Calculated properties

rock-salt TaC (Fm-3m) by PET-OMat-S (machine-learned potential) → bulk modulus 323 GPa; vs experimental value: bulk modulus = 344 GPa (room-temperature experiment of Brown et al. 1966)
cubic Laves phase Pt₂Y, Nᵢ (q = 0), 24-atom supercell, Y-rich conditions by MACE-MPA-0 (machine-learned potential) → formation energy 1.02 eV
rutile GeO2 (P42/mnm), (001) surface, 5.8 Å film by HSE06@PBE → computed band gap 4.02 eV; vs experimental value: bulk GeO2 (rutile, P42/mnm): band gap = 4.68 eV (10 K, optical absorption)
CaCdCl₄ (C2/m, no. 12) by PET-OMat-S+D3(BJ) (machine-learned potential) → volume 26.3 Å³ per atom
ScInAlN₃ (P3m1, no. 156), Pb_In, 1 out of 4 by LDA → lattice constant a 3.116 Å, lattice constant c 7.652 Å, mean distance from the doped site to its 6 nearest neighbours 2.364 Å, change in volume per atom 2.425 %
2H-Si₀.₅Ge₀.₅ by PBE → volume 21.9 Å³ per atom
yttrium orthoaluminate(112̄0) slab (R3̄c, no. 167), 7.9 Å thick layer by PBEsol → electron affinity 2.51 eV
Co2NiSi6 (I4/mmm), (101) surface, 11.1 Å film by PBEsol → work function 4.82 eV
NbMoS4 (P-6m2), Sb substituting for Mo, 1 in 4 by GFN1-xTB (tight binding) (remark: doubtful: it relaxed to a cell whose proportions differ from the given one's by over 8%) → density of states within about 0.4 eV of the Fermi level 0.690 states/eV per atom
ordered AlP₀.₅As₀.₅(112̄0) slab (R3m, no. 160), 6.0 Å thick layer by PBE → surface energy 0.83 J/m²
CuInSnO₄ (Imma, no. 74) by r2SCAN → computed band gap 0.00 eV
YHf (C2/m, no. 12) by PBEsol → mean distance from Y to its 12 nearest neighbours 3.311 Å, mean distance from Hf to its 12 nearest neighbours 3.292 Å